First-principles data

At the r²SCAN+D3(BJ)-ATM level, thortveitite (Sc2Si2O7) ((100) in-plane biaxial strain of +3%, no out-of-plane cell relaxation) shows a calculated smallest direct gap of 4.733 eV.

According to r²SCAN+rVV10, Al7N2P4As (R3m) (remark: doubtful: the gap is so narrow that the bands may be crossed or inverted) has a calculated smallest direct gap of 0.100 eV.

According to HISS+SOC, As1 Ga1 In4 P4 (No. 44) has a calculated smallest direct gap of 1.534 eV.

According to r2SCAN, F1 N1 Th1 (No. 166) (ε_biax = +1.5% in the (0001) plane) has a calculated smallest direct gap of 2.600 eV. As measured, unstrained F1 N1 Th1 (R-3m) has a band gap of 3.0 eV (approximate experimental value).